Relaxed structures from a DFT study of GaN (P63mc) with F on 6.25% of the N sites (2.7×10²¹ cm⁻³); periodic array of neutral dopants, at the undoped r2SCAN lattice

They can include metastable forms, forms that only their symmetry keeps from distorting, and reference structures, such as a clean host or a free molecule. Many lattices were held, and may come from another functional.

A doped cell (1 F, 16 Ga and 15 N atoms), relaxed in r2SCAN on the undoped crystal's lattice:
32
Lattice="3.1839 -5.5146 0 -3.1839 -5.5146 0 0 0 -10.3689" pbc="T T T"
Ga 0 -8.97 -10.247
N -1.578 -6.488 -8.443
N 1.578 -6.488 -8.443
N 0 -3.695 -8.408
Ga 0 -7.583 -8.053
F 0 -9.977 -7.761
Ga 0 -1.844 -7.768
Ga -1.357 -4.801 -7.638
Ga 1.357 -4.801 -7.638
N 0 -7.458 -5.949
N 0 -1.875 -5.821
N -1.529 -4.659 -5.745
N 1.529 -4.659 -5.745
Ga 0 -9.258 -5.212
Ga -1.56 -6.52 -5.186
Ga 1.56 -6.52 -5.186
Ga 0 -3.687 -5.089
N 0 -9.176 -3.257
N -1.6 -6.425 -3.241
N 1.6 -6.425 -3.241
N 0 -3.665 -3.165
Ga 0 -7.329 -2.618
Ga -1.614 -4.578 -2.568
Ga 1.614 -4.578 -2.568
Ga 0 -1.82 -2.575
N 0 -7.186 -0.72
N -1.639 -4.496 -0.606
N 1.639 -4.496 -0.606
N 0 -1.791 -0.625
Ga -1.607 -6.348 -0.026
Ga 1.607 -6.348 -0.026
Ga 0 -3.64 -0.02

A doped cell (1 F, 16 Ga and 15 N atoms), relaxed in r2SCAN on the undoped crystal's lattice:
32
Lattice="3.1839 -5.5146 0 -3.1839 -5.5146 0 0 0 -10.3689" pbc="T T T"
Ga -1.597 -6.417 -10.336
Ga 1.597 -6.417 -10.336
Ga 0 -3.686 -10.271
F 0 -8.562 -8.951
N -1.622 -6.45 -8.386
N 1.622 -6.45 -8.386
N 0 -3.781 -8.326
Ga 0 -1.928 -7.755
Ga 0 -7.101 -7.675
Ga -1.806 -4.624 -7.671
Ga 1.806 -4.624 -7.671
N 0 -7.367 -5.775
N 0 -1.866 -5.803
N -1.577 -4.623 -5.707
N 1.577 -4.623 -5.707
Ga 0 -9.22 -5.148
Ga -1.616 -6.457 -5.145
Ga 1.616 -6.457 -5.145
Ga 0 -3.693 -5.149
N 0 -9.173 -3.173
N -1.621 -6.435 -3.213
N 1.621 -6.435 -3.213
N 0 -3.663 -3.196
Ga 0 -7.294 -2.644
Ga -1.571 -4.601 -2.602
Ga 1.571 -4.601 -2.602
Ga 0 -1.848 -2.531
N 0 -7.236 -0.731
N -1.58 -4.584 -0.636
N 1.58 -4.584 -0.636
N 0 -1.845 -0.582
Ga 0 -9.117 -0.377

A doped cell (Ga16N15F), relaxed in r2SCAN on the undoped crystal's lattice:
{"group": "P3m1", "cell": {"a": 6.368, "c": 10.369}, "sites": [["F", "1b", "1/3", "2/3", 0.7254], ["Ga", "1a", 0, 0, 0.2493], ["Ga", "1a", 0, 0, 0.7492], ["Ga", "1b", "1/3", "2/3", 0.5017], ["Ga", "1b", "1/3", "2/3", 0.9882], ["Ga", "3d", 0.0013, 0.5007, 0.2509], ["Ga", "3d", 0.3329, 0.1664, 0.4969], ["Ga", "3d", 0.3355, 0.1678, 0.0055], ["Ga", "3d", 0.5108, 0.0216, 0.7478], ["N", "1a", 0, 0, 0.0611], ["N", "1a", 0, 0, 0.5624], ["N", "1b", "1/3", "2/3", 0.3146], ["N", "3d", 0.3314, 0.1657, 0.8141], ["N", "3d", 0.3318, 0.1659, 0.3112], ["N", "3d", 0.5003, 0.0006, 0.0652], ["N", "3d", 0.5034, 0.0067, 0.5599]]}

A doped cell (1 F, 16 Ga and 15 N atoms), relaxed in r2SCAN on the undoped crystal's lattice:
32
Lattice="3.1839 -5.5146 0 -3.1839 -5.5146 0 0 0 -10.3689" pbc="T T T"
Ga 1.581 -6.429 -10.321
Ga -0.001 -3.688 -10.321
F 0.809 -8.724 -9.032
N -1.605 -6.441 -8.437
N 1.581 -6.374 -8.368
N 0.046 -3.715 -8.368
Ga -0.026 -1.853 -7.791
Ga -0.018 -7.31 -7.732
Ga -1.564 -4.632 -7.732
Ga 1.781 -4.486 -7.728
N -0.002 -7.354 -5.793
N -1.594 -4.597 -5.793
N -0.008 -1.843 -5.837
N 1.573 -4.607 -5.746
Ga -0.018 -9.202 -5.18
Ga -1.615 -6.447 -5.192
Ga 1.599 -6.434 -5.187
Ga 0.003 -3.67 -5.187
N -1.616 -6.447 -3.256
N 0.007 -9.187 -3.208
N 1.604 -6.437 -3.237
N 0.003 -3.664 -3.237
Ga -0.003 -7.318 -2.65
Ga -1.563 -4.615 -2.65
Ga 1.577 -4.604 -2.627
Ga -0.011 -1.845 -2.569
N -0.009 -7.299 -0.712
N -1.55 -4.63 -0.712
N 1.588 -4.598 -0.65
N -0.02 -1.85 -0.615
Ga 0.026 -9.176 -0.351
Ga -1.604 -6.441 -0.024

A doped cell (Ga16N15F), relaxed in r2SCAN on the undoped crystal's lattice:
{"group": "P3m1", "cell": {"a": 6.368, "c": 10.369}, "sites": [["F", "1b", "1/3", "2/3", 0.8743], ["Ga", "1a", 0, 0, 0.2464], ["Ga", "1a", 0, 0, 0.7517], ["Ga", "1b", "1/3", "2/3", 0.0513], ["Ga", "1b", "1/3", "2/3", 0.4999], ["Ga", "3d", 0.0079, 0.5039, 0.7416], ["Ga", "3d", 0.3295, 0.1647, 0.4992], ["Ga", "3d", 0.3353, 0.1677, 0.9988], ["Ga", "3d", 0.5042, 0.0085, 0.2569], ["N", "1a", 0, 0, 0.0584], ["N", "1a", 0, 0, 0.5636], ["N", "1b", "1/3", "2/3", 0.308], ["N", "3d", 0.328, 0.164, 0.3127], ["N", "3d", 0.3373, 0.1687, 0.8099], ["N", "3d", 0.5018, 0.0036, 0.5531], ["N", "3d", 0.505, 0.01, 0.0696]]}
